formula  symmetry  system  experiment  functional  remark  result
ZnSiO3  C2/m  -  -  DFT (LDA)  -  conduction-band effective mass 0.34 m_0
IrSnTe4  C2/m  +3% uniaxial strain along [001]  -  DFT-r2SCAN  without LO-TO splitting  maximum zone-center phonon frequency (no LO-TO splitting) 164 1/cm
MgZnGeS4  I-4  -1.2% uniaxial strain along [110]  -  DFT-r2SCAN  -  strain energy 0.683 meV atom⁻¹; σ (uniaxial, tension positive) -0.836 GPa
BiSF  P6₃mc, hexagonal  -  -  DFT-PBEsol  -  formation energy from the elements -1.25 eV per atom
IrAl₆Si₂  P6̄2m, hexagonal  -  -  DFT-r2SCAN  -  ρab (phonon-limited, 300 K) 19.49 μΩ cm; c-axis ρe-ph at room temperature 8.640 μΩ cm; electron-phonon coupling constant λ 0.321; electron mean free path (EMFP) at room temperature 14.21 nm
2H-NbS₂  -  +2.4% biaxial (0001) strain at constant perpendicular cell length  unstrained NbS2 (3-layer polytype, R3m): highest zone-centre phonon = 450 cm⁻¹ (Raman spectroscopy)  GFN1-xTB (tight binding)  doubtful: it relaxed to a cell whose proportions differ from the given one's by over 8%; without LO-TO splitting  maximum zone-center phonon frequency (no LO-TO splitting) 319 1/cm
B2S3  Cmc21  -0.5% uniaxial strain along [100]  -  DFT-r2SCAN  without LO-TO splitting  maximum zone-center phonon frequency (no LO-TO splitting) 722 1/cm
rock-salt AlAs  Fm-3m  -  AlAs (F-43m): volume = 22.67 Å³/atom (diffraction)  WC  -  atomic volume 18.2 Å3/atom